| Crystal | Space group | System | Method | Remark | Result | measured |
|---|---|---|---|---|---|---|
| AgSbBr4 | P2/m | free-standing 2D crystal, 3 layers | PBE+D3(BJ) | - | energy of cleavage 0.22 J m⁻² | - |
| SnSi2Ge3 | I-4m2 | (100) slab, 8.1 Å film, hydrogen-capped | DFT-LDA | - | ionization potential (IP) 4.23 eV | - |
| NbReSi | P-62m | (10-10) slab, 5.9 Å film | RPBE | - | workfunction 4.02 eV | - |
| ordered PtS0.5TeSe0.5 | P3m1 | - | DFT-LDA | - | ΔH_f -0.35 eV per atom | - |
| HfTiN | Cmmm | (100) slab, 13.9 Å film | DFT (PBE) | - | surface formation energy 2.22 J m⁻² | - |
| Ta2O5 (tantalum(V) oxide) | Cmmm | - | PBE+U | - | calculated widest band gap in the vicinity of the Fermi level 2.172 eV; calculated HOMO-LUMO energy gap ΔE_HL 2.172 eV | Ta2O5 (phase not stated): band gap 3.85 eV (crystalline) |
| Zr3Ta3Al2C4 | P-3m1 | - | PET-MAD-S 1.6 (machine-learned potential) | - | compression modulus 157 GPa | - |
| cubic BZO | - | nitrogen substituting for oxygen (N_O), 8.33% N | DFT (PBEsol) | - | total spin moment per cell 1 μB | - |
| Ta2WMo2 | C2/m | (100) surface, 19.4 Å film | r2SCAN meta-GGA | - | workfunction 3.97 eV | - |
| PtIn2 | Fm-3m | (111) slab, 3.7 Å film | DFT (PBEsol) | - | mean nearest-neighbour distance 2.718 Å; film thickness t from the outermost nuclear positions 1.568 Å; minimum nearest-neighbour distance 2.718 Å | - |
| TaS2 (tantalum(IV) sulfide) | - | neutral missing tantalum atom (v_Ta) in a sheet, 36-atom cell | r2SCAN meta-GGA | - | z_max − z_min of the atomic positions 3.016 Å; average outward movement of the atoms coordinating the defect site 0.033 Å; maximum displacement of a host atom from its unrelaxed position 0.137 Å | - |
| wurtzite cuprous chloride | - | (11-20) slab, 3.8 Å film | DFT-LDA | - | ionization potential (IP) 5.21 eV | - |
| Rb4ClF3 | Pm-3m | - | DFT (PBEsol) | - | ΔH_f -2.41 eV per atom | - |
| PdCu3 | P4/mmm | Au substituting for Pd, under -2% of biaxial strain in the (001) plane, 25% Au | DFT (PBEsol) | - | lattice parameter along the a axis 3.583 Å; c 3.790 Å; average bond length at the dopant site (12 nearest neighbors) 2.599 Å; relative change in volume per atom 0.900 % | - |
| MgSn2SSe2 | P-3m1 | - | HSE06 hybrid DFT | - | calculated widest band gap in the vicinity of the Fermi level 0.381 eV; calculated HOMO-LUMO energy gap ΔE_HL 0.381 eV | - |
| HfSn2S5Se | P3m1 | neutral hafnium self-interstitial (Hf_i), 36-atom cell, from the pure elements | PBE+D3(BJ) | doubtful | energy of formation -2.11 eV | - |
| Ta2NbC3 | P-3m1 | (10-10) surface, 10.8 Å film | PET-OMAD-S (machine-learned potential) | - | surface formation energy 3.63 J m⁻² | - |
| ordered GeSe0.5Te0.5 | Cm | (010) slab, 8.1 Å film | DFT-LDA | - | calculated energy gap 0.78 eV | - |
| Re7B3 | P6_3mc | - | r2SCAN meta-GGA | - | DOS within ~0.4 eV of E_F 0.481 states/eV per atom | - |
| 2H-copper indium oxide | P6_3/mmc | (11-20) slab, 8.3 Å film | DFT (PBEsol) | - | ionization potential (IP) 4.58 eV | - |
| Al5InN6 | C2/m | (010) surface, 13.3 Å film | PET-OMat-S (machine-learned potential) | - | surface formation energy 3.09 J m⁻² | - |
| SnSSe | Cm | - | revPBE+D3(BJ) | - | calculated widest band gap in the vicinity of the Fermi level 0.604 eV; calculated HOMO-LUMO energy gap ΔE_HL 0.604 eV | SnSSe (alloy, P-3m1): band gap 1.59 eV (nanostructure, diffuse reflectance) |
| wurtzite magnesium telluride | - | - | r²SCAN+D4 | - | calculated minimum direct band gap 3.159 eV | band gap 3.49 eV (β, wurtzite, direct) |
| Mo3InTe3 | P6_3/m | - | DFT (PBEsol) | - | lattice parameter along the a axis 9.285 Å; c 4.562 Å; ρ 7.658 g/cm3; mean nearest-neighbour distance 2.821 Å; minimum nearest-neighbour distance 2.638 Å | a = 9.326, c = 4.59 Å (Tl2Mo6Se6 type, powder, X-ray diffraction) |